Calculated properties

Compound; Symmetry; Case; Method; Remark; Calculated minimum direct band gap [eV]; measured
antifluorite dimagnesium carbide; -; -3.6% uniaxial strain along [001]; LDA; -; 1.924; -
HfZrO4; P-4m2; +4.5% biaxial strain in the (001) plane; r²SCAN; -; 3.882; -
Cs₂Al₂SO₃; R-3m; -; PBE0@PBE; -; 5.483; -
scheelite-type YVO4; I41/a; -; B3LYP; -; 4.552; YVO4 (zircon, I41/amd): band gap = 3.8 eV (single crystal, optical absorption and reflectance)
SiSe₂ (silicon diselenide); Ibam; -3.6% uniaxial strain along [001]; r2SCAN+D3(BJ); -; 2.285; -
ordered PbHf₀.₅Ti₀.₅O₃; P4mm; -; HSE; -; 4.075; -
CuI; -; sheet, +3% uniaxial strain in its plane, at right angles to a shortest lattice vector; GGA-PBE; -; 2.040; -
ordered W₀.₇₅Mo₀.₂₅O₃; Pmm2; +3% uniaxial strain along [010]; GGA-PBEsol; -; 0.313; -
ordered CsSn₀.₅Ge₀.₅I₃; P4/m; -; HSE06@PBE; -; 0.992; CsSn0.5Ge0.5I3 (alloy, R3m): band gap = 1.5 eV (film, optical absorption)
SrPbAsBr; Pmm2; -; revPBE; -; 1.184; -
ordered InTe₀.₅Se₀.₅; -; freestanding sheet; WC; -; 1.127; -
ZnSc₂TiO₆ (zinc scandium titanium oxide); R3; -; HSE; -; 5.198; -
NaCl-type lithium hydride; -; -; HSE; -; 3.976; -
ordered BaZr₀.₅Ti₀.₅O₃; Pmm2; -0.5% biaxial strain in the (010) plane; vdW-DF-cx; -; 2.703; -
ScInGa₂O₆ (scandium indium gallium oxide); P3m1; at 4 GPa; GW (G0W0@PBE); -; 3.559; -
ordered Hg₀.₅Zn₀.₅Br₂; -; freestanding sheet, on the lattice of HgZnCl4; HSE; -; 3.091; -
CsPbClBr2; P4/mmm; -; GGA-PBEsol; -; 1.711; CsPbClBr2 (alloy, Pnma): band gap = 2.59 eV
Ge₂Sc₂Se₅; P-3m1; on the lattice of Ge2Ga2Se5; HSE; -; 1.128; -
HfSnO₄ (hafnium tin oxide); I4₁/amd; -; GGA-PBE; -; 2.619; -
SiC₇; P-43m; +1% biaxial strain in the (001) plane; HSE06@PBE; -; 3.738; -
ZnIn₂Se₄ (zinc indium selenide); I-4; -1% biaxial strain in the (001) plane; PW91; -; 0.936; unstrained ZnIn2Se4 (thiogallate, I-4): smallest direct gap = 1.82 eV (300 K, optical)
HfO₂ (hafnia); P4₂/nmc; +3% uniaxial strain along [100], other dimensions held; GW (G0W0@LDA); -; 6.372; unstrained HfO2 (phase not stated): smallest direct gap = 5.9 eV
InP₃O₉ (indium metaphosphate); Cc; -1.5% biaxial strain in the (001) plane; HSE06@PBE; -; 6.727; -
CuAu-type In₀.₅Ga₀.₅As; -; -; r²SCAN; doubtful: the gap is so narrow that the bands may be crossed or inverted; 0.037; In0.5Ga0.5As (alloy, F-43m): band gap = 0.75 eV
rutile stannic oxide; P4₂/mnm; -; HSE06@PBE; -; 2.725; band gap = 3.7 eV (rutile, 0 K)
akimotoite (magnesium metasilicate); -; -1.5% biaxial strain in the (0001) plane; HSE06@PBE; -; 8.560; unstrained MgSiO3 (enstatite, Pbca): band gap = 8.8 eV (300 K, normal-incidence specular reflectance)
PbFCl; P63/mmc; +0.5% uniaxial strain along [0001]; GGA-PBEsol; -; 3.290; unstrained PbFCl (P4/nmm): band gap = 5.2 eV (single crystal, reflection spectroscopy)
InSc₅N₆ (indium scandium nitride); Cm; -; mBJ; -; 2.788; -
HfSSe; P2/m; -; r²SCAN; -; 0.988; -
Cu2GaAlO4; C2/m; -; PBE+U; -; 1.943; -
ordered GaSe₀.₂₅S₀.₇₅; P3m1; +1.5% biaxial strain in the (0001) plane, other dimensions held; HSE06@PBE; -; 1.901; -
TlGaSe₂ (thallium gallium diselenide); I4/mcm; -; GW (G0W0@PBE); -; 1.162; -